Calculated properties

Q: What does HISS give for SrLi6Zn4 [No. 187] (on the lattice of SrMg6Zn4)?
A: The mean density of states in a window of roughly ±0.4 eV centred on E_F is 0.408 states/eV per atom.

Q: What does HSE06 give for RbMgLiTe2 [No. 119]?
A: The ΔE_f is -1.19 eV per atom.

Task: estimate the MACE-MPA-0 (machine-learned potential) result for AgIn2AsS4 [No. 31] (remark: doubtful: it relaxed to a cell whose proportions differ from the given one's by over 8%).
Answer: volume 23.7 Å3/atom

Q: What does PBEsol give for Cu12Zn3Sn [P4/mmm]?
A: The mean density of states in a window of roughly ±0.4 eV centred on E_F is 0.289 states/eV per atom.

Q: What does PBEsol give for Mg3La3Pt2Pd [P-62m]?
A: The ΔE_f is -0.79 eV per atom.

Q: What does PET-MAD-S 1.6 (machine-learned potential) give for MgSbF5 [No. 2] (on the lattice of MgAuF5)?
A: The shear modulus (VRH average) is 18.08 GPa, the VRH Young's modulus is 46.78 GPa, the ν_VRH is 0.294, the longitudinal wave speed c_L in a polycrystal is 3.844 km s⁻¹, the v_t (polycrystal) is 2.076 km s⁻¹ and the Debye characteristic temperature from elastic data is 288.8 K.

Task: estimate the MS0 result for molybdenum mononitride (MoN) [No. 62].
Answer: theoretical energy gap 0.00 eV
Experiment gives MoN (P63mc) a band gap of 0 eV (a metal, no gap).

Q: What does PET-MAD-S 1.6 (machine-learned potential) give for TaW7 [No. 139]?
A: The ΔE_f is -0.04 eV per atom.

Task: estimate the AM05 result for Mn4FePtNi4 [No. 99].
Answer: mean density of states in a window of roughly ±0.2 eV centred on E_F 0.881 states/eV per atom, near-E_F spin polarization -26.68 % and maximum local spin moment 3.423 μ_B

Q: What does r2SCAN give for Ge2Sn4Se5Te [No. 156] (+4.5% shear strain between [1-100] and [11-20]) (remark: doubtful: the gap is so narrow that the bands may be crossed or inverted)?
A: The theoretical E_g^dir is 0.217 eV.

Q: What does r2SCAN+D3(BJ)-ATM give for C6Cl2N4S2 [No. 14] (at 6 GPa)?
A: The m_h* (harmonic average over directions) is 2.320 m_0.

Task: estimate the HSE06 result for 36H-SiC [P3m1] (-0.5% biaxial strain in the (0001) plane).
Answer: theoretical energy gap 2.71 eV
When unstrained SiC (phase not stated) is measured, the band gap is 2.9 eV.

Q: What does r2SCAN give for γ′-trinickel aluminide (-1% biaxial strain in the (001) plane)?
A: The magnetic moment per atom is 0.22 μ_B/atom.
As measured, unstrained Ni3Al (L12, Pm-3m) has a saturation moment per atom of 0.0575 μB.

Task: estimate the r2SCAN result for LaYNi4Ga2 [No. 187] (+3.6% biaxial strain in the (0001) plane).
Answer: out-of-plane strain normal to (0001) -3.529 %

Q: What does HSEsol give for Pd2Pb [No. 194]?
A: The theoretical energy gap is 0.00 eV.

Q: What does LDA give for ordered Zr0.5Ti0.5O2 [No. 166]?
A: The volume is 9.8 Å3/atom.

Q: What does PBEsol give for B6N5Sb [No. 8]?
A: The average distance from the N site to its 4 nearest neighbors is 1.596 Å.

Q: What does PET-OMAD-S (machine-learned potential) give for CaLi [No. 221]?
A: The K_0 is 16 GPa.

Task: estimate the MACE-MPA-0 (machine-learned potential) result for PtSnSe3 [P1] (P1 order) (remark: doubtful: it includes the strain energy of another functional's geometry).
Answer: energy difference ΔE with respect to the C2/m ordered configuration 124.0 meV/atom

Q: What does HSE06+D3 give for bcc SF6 [Im-3m] (remark: doubtful: two programs disagree under rev-vdW-DF2)?
A: The volume is 13.7 Å3/atom.
Measurements on SF6 (C2/m) find a volume of 12.64 Å³/atom (diffraction).

Task: estimate the r2SCAN result for tetragonal calcium titanium oxide.
Answer: volume 11.2 Å3/atom
Experimentally, it has a volume of 11.76 Å³/atom (298 K, diffraction).

Q: What does r2SCAN give for Sc3TiPd4 [I4/mmm] (+2% biaxial strain in the (001) plane)?
A: The mean density of states in a window of roughly ±0.2 eV centred on E_F is 0.862 states/eV per atom, the E(ε) − E(0) is 6.352 meV/atom and the ⟨σ_∥⟩ (tension positive) is 3.070 GPa.

Task: estimate the AM05 result for 2H delafossite cuprous aluminate (+1.5% biaxial strain in the (10-10) plane, other dimensions held).
Answer: conduction-band effective mass 0.61 m_0

Task: estimate the r2SCAN result for lanthanum orthoferrite (LaFeO3) [No. 167] (remark: doubtful: it includes the strain energy of another functional's geometry).
Answer: ΔE_f -2.65 eV per atom
When LaFeO3 (Pnma) is measured, the formation enthalpy is -1374 kJ/mol (298 K).